PBE predicts that MnCu$_7$Sb$_4$ (space group Amm2) has a net spin moment of 0.27 μ_B/atom.
PBEsol gives NaAgCl$_2$ (space group P4/mmm) a hole conductivity effective mass (directional harmonic mean) of 0.649 m_0, an isotropic shear modulus μ (Hill approximation) of 12.98 GPa, an E$_{VRH}$ of 35.20 GPa, an elastic stiffness constant C$_{11}$ of 56.44 GPa and an elastic stiffness constant C$_{12}$ of 38.43 GPa.
PBEsol gives Al$_6$PAs$_2$Sb$_3$ (space group P3m1) (+2.25% biaxial strain in the (0001) plane, other dimensions held) a CBM effective mass of 0.19 m_0.
PBEsol predicts that ordered Sc$_{0.5}$In$_{0.5}$N (space group Pm) has a formation energy from the elements of -0.94 eV per atom.
LAK gives In$_2$AlAs$_3$ (space group I$\bar{4}$m2) a formation energy from the elements of -0.48 eV per atom.
LDA predicts that ordered W$_{0.5}$Mo$_{0.5}$Te$_2$ (space group P$\bar{6}$m2) has a theoretical electronic band gap of 0.68 eV.
PBEsol predicts that ordered Mg$_{0.25}$Zn$_{0.75}$O (space group Cc) (-2% biaxial strain in the (001) plane) has a CBM effective mass of 0.21 m_0.
LDA predicts that Bi$_2$CuSn (space group Pm) (on the lattice of In2CuSn) (remark: doubtful) has a ⟨v$_F$⟩ of 8.981 10⁵ m/s.
r2SCAN+rVV10 predicts that MgCo2O4 (space group Pmmn) (-2.4% biaxial strain in the (100) plane) has a total energy per atom referenced to zero strain of 13.72 meV/atom and an avg. in-plane stress (+ = tension) of -10.06 GPa.
PBEsol gives ScYTi$_2$O$_6$ (space group R32) (at 4.5 GPa) a density of electronic states g(E) within roughly 0.2 eV on either side of the Fermi level of 0.425 states/eV per atom, a spin polarization near the Fermi level of 62.41 % and a largest atomic spin magnetic moment of 0.504 μ_B.
PBEsol predicts that an atomically thin sheet of sodium hexachloroniobate(V) (+3% biaxial strain in its plane) (remark: doubtful) has a geometric thickness (center to center of the outermost atoms) of 9.153 Å, a minimum first-shell distance around Na of 2.833 Å and a distance from sodium to the furthest atom in its first coordination sphere of 3.002 Å.
LDA gives GaAlBAs$_3$ (space group P3m1) (remark: without LO-TO splitting) a top zone-centre optical mode of 637 cm^-1.
PET-OMat-S (machine-learned potential) gives bismuth antimonide (space group Fm$\bar{3}$m) a total-energy difference E − E_R3m of 47.07 meV/atom.
GFN1-xTB (tight binding) predicts that NbWS4 (space group Cm) (-2.4% biaxial strain in the (100) plane) has a density of electronic states g(E) within roughly 0.2 eV on either side of the Fermi level of 0.646 states/eV per atom and an avg. in-plane stress (+ = tension) of -5.035 GPa.
PBEsol gives SnHgSeTe (space group Pmm2) (+4.5% uniaxial strain along [010]) a density of electronic states g(E) within roughly 0.2 eV on either side of the Fermi level of 0.255 states/eV per atom, a ⟨v$_F$⟩ of 7.480 10⁵ m/s and a uniaxial stress (tension positive) of 3.389 GPa.
RPBE+U gives γ-copper monoiodide (space group F$\bar{4}$3m) (+2% biaxial strain in the (111) plane) a CBM effective mass of 0.20 m_0. As measured, unstrained CuI (F-43m) has an electron mass of 0.33 m_e (weighted average over directions).
LDA gives Au$_3$Cu$_3$Sn$_2$ (space group Amm2) (+2.25% shear strain between [001] and [100]) an average nearest-neighbor distance of 2.606 Å, a minimum first-shell distance around Au of 2.623 Å and a distance from gold to the furthest atom in its first coordination sphere of 3.216 Å.
LDA predicts that FeCoB (space group Ima2) (remark: doubtful: it includes the strain energy of another functional's geometry) has a formation energy from the elements of -0.40 eV per atom.
PBE gives FePt$_2$Cu (space group P4/mmm) (remark: not the ground state) a net spin moment of 0.99 μ_B/atom.
PBE predicts that an atomically thin sheet of germanium(II) sulfide (+0.75% uniaxial strain along a shortest lattice vector) has an electron affinity (EA) of 3.32 eV.
r2SCAN+rVV10 gives Si$_2$CO$_6$ (space group C222) a theoretical lowest direct band-gap energy E$_{dir}$ of 6.619 eV.
AM05 predicts that GaBN2 (space group P-4m2) has a lowest optical phonon frequency at Γ (imaginary shown as negative) of 338.9 cm^-1.
SevenNet-l3i5 (machine-learned potential) predicts that ZnNiB (space group Pmn2$_1$) has a bulk modulus of 184 GPa.
PBE+D3(BJ) predicts that Cu2O (space group Pn-3m) (+1.5% uniaxial strain along [001]) has a mean atomic volume of 12.9 A^3/atom. As measured, unstrained Cu2O (Pn-3m) has a volume of 12.96 Å³/atom (diffraction).
SCAN predicts that TaNbC (space group P2/m) (+1% biaxial strain in the (001) plane) has a density of electronic states g(E) within roughly 0.2 eV on either side of the Fermi level of 0.250 states/eV per atom.
PBEsol gives GaAlO$_3$ (space group R3m) (+1.6% biaxial strain in the (11-20) plane) a theoretical electronic band gap of 2.86 eV. When GaAlO3 (alloy, R-3c) is measured, the band gap is 6.45 eV (film, XPS energy-loss onset).
HSE06@PBE predicts that Cd$_2$HgF$_6$ (space group Immm) has a theoretical lowest direct band-gap energy E$_{dir}$ of 4.078 eV.
HSE03 gives GaH$_2$F (space group P4/mmm) a theoretical electronic band gap of 0.00 eV.
SevenNet-0 (machine-learned potential) predicts that ScI$_3$O$_9$ (space group P6$_3$) has a bulk modulus of 18 GPa.
PBEsol predicts that CuAu-type In$_{0.5}$Ga$_{0.5}$P has a mean atomic volume of 22.6 A^3/atom.
PBE+D3 predicts that ordered Cd$_{0.25}$Zn$_{0.75}$Se (space group Pmm2) (+1.2% biaxial strain in the (100) plane) has a hole conductivity effective mass (directional harmonic mean) of 0.190 m_0.
PBE predicts that YPdCd (space group F-43m) (remark: doubtful) has a density of electronic states g(E) within roughly 0.2 eV on either side of the Fermi level of 0.583 states/eV per atom.